First-principles data

crystal, symmetry, system, theory, remark, result, measured
InSiS3, P-31m, biaxially strained by +0.5% in the (0001) plane, r²SCAN+D3(BJ), -, calculated E_g (direct) 2.352 eV, -
MgCdSe2, R3m, "-3.6% uniaxial strain along [0001], other dimensions held", B3LYP, -, calculated E_g (direct) 2.721 eV, -
Ga2AlN3, I-4m2, P = 7.5 GPa, B3LYP, -, calculated E_g (direct) 4.486 eV, "Ga2AlN3 (alloy, P63mc): band gap = 4.09 eV (film, photoluminescence peak)"
Mg2STe, R3m, +4.5% biaxial strain in the (0001) plane, HSE12, -, calculated E_g (direct) 2.737 eV, -
Y3Sc2InN6, C2/m, -, r²SCAN+SOC, -, calculated E_g (direct) 1.075 eV, -
CsICl6, R-3m, -, HISS+SOC, -, calculated E_g (direct) 2.613 eV, -
ZnSc2GeN4, I-4, at the lattice parameters of ZnSc2SnN4, DFT-HSE06, -, calculated E_g (direct) 3.897 eV, -
Ca3GeO5, P-43m, on the lattice of Sr3GeO5, DFT-HSE06, -, calculated E_g (direct) 3.684 eV, -
ordered Ca0.8Ba0.2Te, I4/mmm, at the lattice parameters of Ca4PbTe5, SCAN+rVV10, -, calculated E_g (direct) 1.637 eV, -
ordered Mg0.75Cd0.25O, P4/nmm, at the lattice parameters of Mg3ZnO4, DFT-PBEsol, -, calculated E_g (direct) 3.315 eV, -
Al3PAs2, I-4m2, at 1 GPa, DFT-PBEsol, -, calculated E_g (direct) 1.694 eV, -
Sr3CaBr8, I4/mmm, +3% uniaxial strain along [001], B1WC, -, calculated E_g (direct) 5.054 eV, -
CsRb2AgF4, Imm2, -, DFT (LDA), -, calculated E_g (direct) 2.054 eV, -
BaV2PdO8, P-3, +2% biaxial (11-20) strain at constant perpendicular cell length, DD-RSH-CAM, -, calculated E_g (direct) 4.586 eV, -
LiNb3O8, C2/c, -, DFT-HSE06, -, calculated E_g (direct) 4.560 eV, "LiNb3O8 (P21/c): band gap = 3.71 eV (powder, diffuse reflectance)"
MgCdZnS3, P1, -, DFT-PBEsol, -, calculated E_g (direct) 2.016 eV, -
GaAl3As3Sb, P3m1, biaxially strained by +2.4% in the (0001) plane, DFT-HSE06, -, calculated E_g (direct) 0.730 eV; strain-induced change in total energy 13.08 meV/atom; mean in-plane normal stress in the tension-positive convention 3.430 GPa, -
CaWO4, P2/c, +1.6% biaxial (100) strain at constant perpendicular cell length, DFT-HSE06, -, calculated E_g (direct) 5.048 eV, -
Ca4AsSeSCl, I-4m2, "uniaxial strain ∥ [100]: +1%, transverse dimensions constant", DFT-HSE06, -, calculated E_g (direct) 2.287 eV, -
orthorhombic AgCNS, -, biaxially strained by -1% in the (001) plane, TM, doubtful: it relaxed to a cell whose proportions differ from the given one's by over 8%, calculated E_g (direct) 2.456 eV, -
Mg2LaTaO6, R-3, -, LMBJ, -, calculated E_g (direct) 5.165 eV, -
SrLa2PbO6, R-3, -, DFT-r2SCAN, -, calculated E_g (direct) 3.482 eV, -
YGa4ScN6, P3m1, -, DFT-r2SCAN, -, calculated E_g (direct) 2.336 eV, -
Ba2PbGeO6, P21, -, DFT-HSE06, -, calculated E_g (direct) 3.312 eV, -